First-principles data

| crystal | symmetry | system | functional | remark | result | experiment |
|---|---|---|---|---|---|---|
| cubic PbZrO3 | Pm-3m | - | WC | - | mean electron effective mass 0.27 m_e | - |
| rock-salt ZnS | Fm-3m | - | DFT (r2SCAN) | - | volume 16.2 Å³/atom | ZnS (8-layer polytype, P63mc): volume 19.71 Å³/atom (diffraction) |
| Sr2FeOsO6 | I4/mmm, tetragonal | - | PBE+U | - | lattice constant a 5.643 Å; lattice constant c 7.901 Å | - |
| Bi2ScAlO6 | P4/mmm | - | DFT (PBE) | doubtful: it includes the strain energy of another functional's geometry | formation energy -1.98 eV/atom | - |
| Na2In2O3Se | Imm2, orthorhombic | - | DFT (PBE) | doubtful: the gap is so narrow that the bands may be inverted | hole mass (harmonic mean over directions) 3.284 m_e | - |
| ZrVH3 | Cmcm, orthorhombic | - | DFT (PBEsol) | - | volume 8.6 Å³/atom | - |
| Bi2Al4O9 | Pbam | +4.5% shear strain between [001] and [010] | HSE06@PBE | - | calculated band gap 3.99 eV | - |
| GeSi5C6 | P3m1, trigonal | - | PET-OMAD-S (machine-learned potential) | - | volume 10.6 Å³/atom | - |